{"compound": "Ba1 Eu1 P2 Pb1", "space_group": "No. 36", "method": "PBE+U", "formation energy from the elements [eV/atom]": -0.8}
{"compound": "F1 K1", "space_group": "No. 225", "system": "+1% uniaxial strain along [111]", "method": "DFT-PBEsol", "static dielectric constant": 6, "measured": "unstrained F1 K1 (Fm-3m): static permittivity = 5.3 (single crystal, 293 K, at 1 kHz)"}
{"compound": "C2 Na2 Pt1", "space_group": "No. 164", "method": "TPSS", "computed energy gap [eV]": 0.3}
{"compound": "K3NaHg8", "space_group": "P3m1", "method": "PET-OMat-S (machine-learned potential)", "remark": "without LO-TO splitting", "ω_max(Γ) [cm^-1]": 117}
{"compound": "VZr2NbSi4", "space_group": "Pmmm", "method": "DFT-PBEsol", "DOS near E_F (about ±0.2 eV) [states/eV per atom]": 0.543}
{"compound": "O5 V2", "space_group": "No. 15", "system": "on the lattice of Nb2O5", "method": "DFT-PBEsol", "hole effective mass m_h* harmonically averaged over directions [m₀]": 2.018}
{"compound": "Sn2SSe", "system": "sheet", "method": "PBE0@PBE", "computed lowest direct bandgap [eV]": 1.852}
{"compound": "Cr2 Ni1 Zn1", "space_group": "No. 123", "method": "DFT-r2SCAN", "remark": "not the ground state", "DOS near E_F (about ±0.2 eV) [states/eV per atom]": 1.047, "avg. Fermi velocity v_F [10⁵ m/s]": 2.629, "spin polarization near the Fermi level [%]": 50.64, "largest on-site spin moment [Bohr magnetons]": 3.184}
{"compound": "Au3 Cu4 Pd1 Sn4", "space_group": "No. 38", "system": "-2.25% uniaxial strain along [100]", "method": "DFT-PBE", "remark": "doubtful", "energy relative to the unstrained structure [meV/atom]": 3.928}
{"compound": "SrAlGe", "space_group": "P-6m2", "method": "DFT-PBEsol", "a-axis lattice constant [angstrom]": 4.287, "c-axis length [angstrom]": 4.661, "ρ [g/cm3]": 4.191, "average distance from each atom to its closest neighbor [angstrom]": 2.783, "measured": "a = 4.304, c = 4.741 Å (experimental lattice constant quoted from Evans et al.)"}
{"compound": "H1 P1 Zn2", "space_group": "No. 187", "method": "DFT (LDA)", "DOS near E_F (about ±0.2 eV) [states/eV per atom]": 0.083}
{"compound": "wurtzite HgTe", "system": "-0.75% biaxial strain in the (11-20) plane", "method": "DFT-PBEsol", "energy relative to the unstrained structure [meV/atom]": 0.686, "avg. in-plane stress (+ = tension) [GPa]": -0.420}
{"compound": "As1 Pd5 Tl1", "space_group": "No. 123", "system": "-2% uniaxial strain along [100]", "method": "DFT-PBEsol", "atomic volume [Å^3/atom]": 16}
{"compound": "cubic PdSe2", "system": "-1.5% biaxial strain in the (010) plane", "method": "vdW-DF-cx", "computed energy gap [eV]": 0.0, "measured": "unstrained PdSe2 (layered pentagonal, Pbca): band gap = 0.5 eV (optical transmission and reflection)"}
{"compound": "S1 Se3 Sn4", "space_group": "No. 123", "method": "DFT-PBE", "atomic volume [Å^3/atom]": 27}
{"compound": "B2 C2 Mg1", "space_group": "No. 58", "method": "MACE-MPA-0 (machine-learned potential)", "atomic volume [Å^3/atom]": 9}
{"compound": "Ga5AlAs6", "space_group": "R3", "method": "DFT-PBEsol", "CBM effective mass [m₀]": 0.05}
{"compound": "S4 Se4 Sn3 Zr1", "space_group": "No. 156", "system": "+2.4% biaxial strain in the (0001) plane, other dimensions held", "method": "LAK", "hole effective mass m_h* harmonically averaged over directions [m₀]": 0.339}
{"compound": "Co2 Mn1 Pt1", "space_group": "No. 99", "method": "DFT (LDA)", "net magnetic moment μ [Bohr magnetons per atom]": 1.6}
{"compound": "S1 Se1 Zr1", "space_group": "No. 164", "method": "r2SCAN+rVV10", "atomic volume [Å^3/atom]": 24}
{"compound": "Pd1 Pt1 Si2", "space_group": "No. 26", "system": "+2.4% biaxial strain in the (010) plane", "method": "MACE-MPA-0 (machine-learned potential)", "energy relative to the unstrained structure [meV/atom]": 11.09, "avg. in-plane stress (+ = tension) [GPa]": 4.768}
{"compound": "La2 O6 Ru1 V1", "space_group": "No. 123", "system": "at 7.5 GPa", "method": "WC", "spin polarization near the Fermi level [%]": 59.08}
{"compound": "Hf4 O10 Sn1", "space_group": "No. 12", "method": "DFT-PBEsol", "formation energy from the elements [eV/atom]": -3.2}
{"compound": "Hf2Ti3CN4", "space_group": "R3m", "method": "DFT-PBE", "DOS near E_F (about ±0.2 eV) [states/eV per atom]": 0.354}
{"compound": "Fe2CoPt2Cu3", "space_group": "Pmm2", "method": "PET-OMat-S (machine-learned potential)", "remark": "without LO-TO splitting", "ω_max(Γ) [cm^-1]": 241}
{"compound": "Al1 N6 Sc5", "space_group": "No. 157", "method": "DFT-PBEsol", "Θ_D (elastic) [K]": 625.0}
{"compound": "TaNiSi2", "space_group": "I4/mmm", "method": "DFT-PBEsol", "atomic volume [Å^3/atom]": 13}
{"compound": "tetragonal BaTiO3", "system": "-1% uniaxial strain along [100]", "method": "DFT-r2SCAN", "computed energy gap [eV]": 2.2, "measured": "unstrained BaTiO3 (tetragonal, P4mm): band gap = 3.2 eV (approximate)"}
{"compound": "Ni2Cu9As3", "space_group": "Amm2", "method": "DFT-PBE", "a-axis lattice constant [angstrom]": 4.184, "cell parameter along the b axis [angstrom]": 18.33, "c-axis length [angstrom]": 4.651}
{"compound": "C2 Ge1 Si3", "space_group": "No. 9", "system": "+2.4% biaxial strain in the (001) plane, other dimensions held", "method": "DFT (LDA)", "computed energy gap [eV]": 0.3}
{"compound": "Nb1 Ru2 Ta1", "space_group": "No. 123", "system": "+1.5% biaxial strain in the (001) plane", "method": "DFT-PBEsol", "out-of-plane strain normal to (001) [%]": -1.706}
{"compound": "Pt1 Si1 Zr1", "space_group": "No. 93", "system": "-0.5% uniaxial strain along [100]", "method": "PET-OMAD-S (machine-learned potential)", "energy relative to the unstrained structure [meV/atom]": 0.109, "stress along the uniaxial loading direction (positive for tension) [GPa]": -0.306}